DFT results

[r²SCAN] Ca2Pt2In (space group C2/c): cell volume per atom = 23 Å³/atom
[r²SCAN] Zn2MoTi2Zr (space group Cmmm, No. 65): cell volume per atom = 17 Å³/atom
[r²SCAN+D3(BJ)] Ag2Se3STa2O14 (space group Pm, No. 6): cell volume per atom = 14 Å³/atom
[PBEsol] Al5Ni2Ti (space group I4/mmm, No. 139): cell volume per atom = 14 Å³/atom
[r²SCAN] Cu4Pd8Sc3Y (space group Immm, No. 71): cell volume per atom = 16 Å³/atom
[r²SCAN] TiCoCu2 (space group Fmmm): cell volume per atom = 12 Å³/atom
[SCAN+rVV10] Ga3Co2Sc (space group Cmcm, No. 63) (remark: doubtful: the cell isn't fully relaxed): cell volume per atom = 14 Å³/atom
[PET-OMat-S (machine-learned potential)] Sn2AgBa2 (space group C2/m, No. 12): cell volume per atom = 35 Å³/atom
[r²SCAN] α-MoB2 (space group P6/mmm): cell volume per atom = 9 Å³/atom; vs lab value: volume 8.14 Å³/atom (diffraction)
[SevenNet-0 (machine-learned potential)] Pt3SrSi2 (space group P63/mmc, No. 194): cell volume per atom = 19 Å³/atom
[PET-OMat-S+D3(BJ) (machine-learned potential)] titanium dichloride (space group Cm, No. 8): cell volume per atom = 19 Å³/atom
[MACE-MPA-0+D3(BJ) (machine-learned potential)] aluminum antimonate (space group C2/m, No. 12): cell volume per atom = 12 Å³/atom
[MACE-MPA-0 (machine-learned potential)] GaZr3Se (space group Cmcm, No. 63) (remark: doubtful: it relaxed to a cell whose proportions differ from the given one's by over 8%): cell volume per atom = 21 Å³/atom
[BEEF-vdW] Sn2Pb2Se3Te (space group Pmm2, No. 25): cell volume per atom = 32 Å³/atom
[PET-OMat-S (machine-learned potential)] PtCa2As2 (space group C2/m, No. 12): cell volume per atom = 23 Å³/atom
[PBEsol] Ga4NP2Sb (space group P3m1): cell volume per atom = 20 Å³/atom
[PET-OMat-S (machine-learned potential)] BaYAuTe3 (space group Cmcm): cell volume per atom = 33 Å³/atom
[r²SCAN] CrWB (space group Pnma, No. 62): cell volume per atom = 11 Å³/atom
[PBEsol] Ti4Co3Pd (space group C2/m): cell volume per atom = 13 Å³/atom
[MACE-MPA-0 (machine-learned potential)] Ba4Ti4P7N (space group I-42m): cell volume per atom = 24 Å³/atom
[r²SCAN] Sn4Rh (space group I41/acd, No. 142): cell volume per atom = 23 Å³/atom
[PBEsol] SnCa2Ba (space group Cmcm, No. 63): cell volume per atom = 38 Å³/atom
[PBEsol] Co3FeGe (space group Cmcm, No. 63): cell volume per atom = 11 Å³/atom
[PET-MAD-S 1.6 (machine-learned potential)] CoPt2Al4 (space group R-3m): cell volume per atom = 15 Å³/atom